Simulation summary

At the DFT-r2SCAN level, Sn₅Te₆ in C2/m shows a volume of 33.0 Å³/atom.
Measurements on ZnV2O6 (C2) find a volume of 11.07 Å³/atom (diffraction). At the DFT-r2SCAN level, ZnV2O6 in Pbcn shows a volume of 10.0 Å³/atom.
Experimentally, Zr3O (R-3c) has a volume of 17.83 Å³/atom (diffraction). According to DFT-r2SCAN, Zr3O in Cmmm has a volume of 17.8 Å³/atom.
According to r2SCAN+rVV10, Pd20Te7 in R-3 has a volume of 16.9 Å³/atom.
At the HSE06, of the electrons alone, at long wavelengths level, MgHfO3 in R-3 shows a birefringence of 0.119 and a refractive index of 1.886.
When MgSe (F-43m) is measured, the band gap is 4.0 eV (zincblende). At the evGW0 from r2SCAN level, zinc-blende MgSe in F4̄3m shows a least direct gap by evGW0 of 4.78 eV.
At the Boltzmann transport with scattering in proportion to the density of states (r2SCAN's bands fitted to HSE06's, with spin-orbit coupling) level, Ag₂ZnGeTe₄ in I4̄ (temperature: 300, bands: hse06, doping: 19) shows a Seebeck coefficient with 10¹⁹ electrons per cm³ at 300 K, with scattering in proportion to the density of states of -167 μV/K and a Seebeck coefficient with 10¹⁹ holes per cm³ at 300 K, with scattering in proportion to the density of states of 100 μV/K.
At the DFT-r2SCAN level, CuAuSiO₃ in Cm (NM calculation) shows an energy of formation of -1.43 eV/atom.
According to G0W0 with spin-orbit coupling, Mg₆Se₅S in C2/m has a theoretical band gap of 3.53 eV.
According to Boltzmann equation in PET-MAD, on a structure that the potential relaxed and DFT didn't, K₃Ag₃As₂ in R3̄m (temperature: 300) has a share of the lattice thermal conductivity that is tunnelling between modes at 300 K by the Boltzmann equation in a learned potential of 20.60 %, a share of the heat-carrying phonons' scattering that is by four-phonon collisions at 300 K by the Boltzmann equation in a learned potential of 16.8 %, a free path beyond which half of the heat is carried at 300 K by the Boltzmann equation in a learned potential of 6.1 nm, a lattice thermal conductivity along a at 300 K by the Boltzmann equation in a learned potential of 0.66 W/(m K), a lattice thermal conductivity along b at 300 K by the Boltzmann equation in a learned potential of 0.66 W/(m K) and a lattice thermal conductivity along c at 300 K by the Boltzmann equation in a learned potential of 0.58 W/(m K).
According to DFT-r2SCAN, Hf₆CoSb₂ in P6̄2m has an energy of formation of -0.52 eV/atom.
At the DFT-r2SCAN level, Mg2Si2As3P in C2 shows a mean linear thermal expansion at 300 K in the full quasi-harmonic approximation by r2SCAN of 4.7 10⁻⁶/K and a share of the positive part of the expansion at 300 K that modes with a negative Grüneisen parameter cancel, by r2SCAN of 22 %.